At the DFT (PBE) level, ordered In0.6Ga0.4P0.4As0.6 (R3m, #160) shows a formation energy per atom of -0.25 eV atom⁻¹.
According to DFT (PBE), F6 Sn1 Tl2 (P-3m1, #164) has a formation energy per atom of -2.25 eV atom⁻¹.
At the MACE-MPA-0 (machine-learned potential) level, Co3 Fe1 Mn1 Ni3 (P4mm, #99) shows a formation energy per atom of -0.03 eV atom⁻¹.
At the DFT (PBE) level, B20-type MnGe shows a formation energy per atom of -0.12 eV atom⁻¹.
At the PW91 level, Al6AsP2Sb3 (Cm) (remark: doubtful: it includes the strain energy of another functional's geometry) shows a formation energy per atom of -0.36 eV atom⁻¹.
According to AM05, GaBNP (R3m) (remark: doubtful: it includes the strain energy of another functional's geometry) has a formation energy per atom of -0.44 eV atom⁻¹.
According to PET-MAD-S 1.6+D3(BJ) (machine-learned potential), a two-dimensional crystal of S1 Se1 W1 (P-3m1, #164) (number of layers: 1) has a formation energy per atom of -0.73 eV atom⁻¹.
At the DFT (PBE) level, Rh2O3(II)-type Ga2O3 shows a formation energy per atom of -1.76 eV atom⁻¹. When Ga2O3 (monoclinic beta, C2/m) is measured, the formation enthalpy is -1090 kJ/mol.
At the DFT (r2SCAN) level, ordered CdZnSi0.5Ge0.5S4 (C2/m, #12) shows a formation energy per atom of -0.58 eV atom⁻¹.
According to PBE+rVV10L, HfTiV2O8 (Cm) (remark: doubtful: it includes the strain energy of another functional's geometry) has a formation energy per atom of -2.85 eV atom⁻¹.
At the PET-OMat-S (machine-learned potential) level, ordered Hf0.5Zr0.5N (I41/amd, #141) shows a formation energy per atom of -1.82 eV atom⁻¹.
At the DFT (PBE) level, C1 N2 Ta1 W2 (Cm, #8) shows a formation energy per atom of -0.52 eV atom⁻¹.